Computed values

formula & symmetry & system & theory & result & measured \\
\hline
Cs2Cr3Te6 & C2/m & - & r2SCAN meta-GGA & formation enthalpy -0.72 eV per atom & - \\
Ti3Ni4P4 & Pm & - & r2SCAN meta-GGA & daylight transmittance at a film thickness of 10 nm 22 %; plasmonic figure of merit −ε′/ε″ at 633 nm 0.00; reflectance at 633 nm 52 %; reflectivity difference ΔR between polarisations at λ = 633 nm 10 points & - \\
PaPb3 & Pm-3m & - & r2SCAN meta-GGA & mass per unit volume 12.59 g/cm3; decomposition energy (negative if stable) -83 meV/atom; cohesive energy (E$_{coh}$) 3.79 eV per atom; density of states at the Fermi level 0.91 per eV per atom & - \\
Zn$_2$SeS & P$\bar{4}$m2 & - & PBEsol, with HSE06's band energies & hole transport relaxation time τ$_h$ 26 fs; c-axis hole mobility (tetragonal, trigonal or hexagonal crystal) 48 cm²/Vs; hole mobility along the highest-mobility axis (full matrix elements) 68 cm²/Vs; abs(S) at n$_h$ = 10¹⁸ cm⁻³ (same model) 440 μV/K; m*$_{DOS}$,h (HSE06 bands) 0.67 m_e; μ$_n$ in the basal plane of a hexagonal, trigonal or tetragonal structure 520 cm²/Vs & - \\
aluminium monoselenide (AlSe) & P6$_3$/mmc & - & r2SCAN+rVV10 & lattice thermal conductivity along the most conductive direction at 300 K (dispersion-corrected r2SCAN) 33.7 W/(m K) & - \\
Er2Cu2In & P4/mbm & - & r2SCAN meta-GGA & ρ(300 K) for 8 nm × 8 nm wire (r2SCAN, SOC-corrected where applicable) 31.4 μΩ cm; electron Drude lifetime τ$_D$ at T = 300 K from r2SCAN, with spin–orbit correction if any 7.3 fs; phonon contribution to the resistivity at 77 K from Ziman's formula with the r2SCAN functional and any spin-orbit coupling (SOC) correction 8.46 μΩ cm; Drude plasma frequency from r2SCAN, SOC-corrected where applicable 4.02 eV; temperature coefficient of the phonon-limited resistivity at 300 K 0.346 % per K; resistivity anisotropy ρ$_{max}$/ρ$_{min}$ (r2SCAN, with any spin-orbit correction) 2.05 & - \\
Gd2Au3In5 & Cmc21 & - & r2SCAN meta-GGA & formation enthalpy -0.60 eV per atom & - \\
Sr2IrO4 & I4/mmm & - & r2SCAN, with independent particles & optical constant k of the film at 248 nm 0.41; film refractive index at 248 nm 2.36 & - \\
FeSi-type RuSi & P213 & - & r2SCANh & calculated min. direct gap 0.83 eV; mass per unit volume 8.32 g/cm3; decomposition energy (negative if stable) -93 meV/atom & band gap 0.31 eV (activated resistivity), density 8.25 g/cm³ (FeSi type) \\
CuAu-ordered InGaP2 & P-4m2 & - & BSE on r2SCAN & P K-edge linear dichroism 0.06 Mb; Bethe-Salpeter exciton binding energy E$_b$ of the first P 1s absorption peak -0.9 eV & - \\
MgCd & Pmma & - & G0W0 from r2SCAN & inelastic lifetime τ of 2 eV electrons in the G0W0 approximation 12.4 fs; inelastic mean free path (IMFP) of 2 eV electrons from G₀W₀ 17.4 nm; inelastic mean free path (IMFP) of 5 eV electrons from G₀W₀ 2.9 nm; hot-hole lifetime at 2 eV (G0W0) 9.5 fs; hole λ$_{inel}$ (2 eV, G₀W₀) 12.7 nm & - \\
Rb2S2 & P-62m & (10-10) surface & r2SCAN+rVV10 & surface energy per unit area 0.40 J m⁻² & - \\